First-principles data

According to PET-OMat-S (machine-learned potential), SnSi4 (space group I-4m2) (on the lattice of GeSi4) (remark: without LO-TO splitting) has a highest optical phonon frequency at Γ of 519 cm^-1. At the LDA level, HgAlSCl (space group P3m1) (remark: without LO-TO splitting) shows a highest optical phonon frequency at Γ of 592 cm^-1. According to PBEsol, orthorhombic Ga5PN3Sb (space group Imm2, orthorhombic) (remark: without LO-TO splitting) has a highest optical phonon frequency at Γ of 539 cm^-1. According to rVV10, rhombohedral ScI3 (space group R-3, rhombohedral) (remark: without LO-TO splitting) has a highest optical phonon frequency at Γ of 242 cm^-1. According to PBEsol, orthorhombic Al3PtTi2 (space group Cmmm, orthorhombic) (remark: without LO-TO splitting) has a highest optical phonon frequency at Γ of 356 cm^-1. At the PBEsol level, Ag3SiF7 (space group Cm) (+4.5% biaxial strain in the (100) plane, other dimensions held) (remark: without LO-TO splitting) shows a highest optical phonon frequency at Γ of 673 cm^-1. According to r²SCAN, trigonal B3PAsSb (space group P3m1, trigonal) (-0.75% biaxial strain in the (0001) plane) (remark: without LO-TO splitting) has a highest optical phonon frequency at Γ of 787 cm^-1. According to PET-OMat-S (machine-learned potential), monoclinic Ag2SiSe3 (space group P21/c, monoclinic) (-2.4% uniaxial strain along [010]) (remark: without LO-TO splitting) has a highest optical phonon frequency at Γ of 441 cm^-1. According to MACE-MPA-0 (machine-learned potential), Y2ScAu3O6 (space group C2/m) (remark: without LO-TO splitting) has a highest optical phonon frequency at Γ of 604 cm^-1. At the PBEsol level, SiGe (space group P-6m2) (remark: without LO-TO splitting) shows a highest optical phonon frequency at Γ of 461 cm^-1. Measurements on Si0.5Ge0.5 (diamond-type random alloy, Fd-3m) find a highest zone-centre phonon of 490 cm⁻¹ (film, 300 K, Raman scattering). According to r²SCAN, rhombohedral AuYF6 (space group R-3, rhombohedral) (remark: doubtful: it relaxed to a cell whose proportions differ from the given one's by over 8%; without LO-TO splitting) has a highest optical phonon frequency at Γ of 548 cm^-1. According to r²SCAN, Rb2MgH4 (space group I4/mmm) (remark: without LO-TO splitting) has a highest optical phonon frequency at Γ of 1035 cm^-1.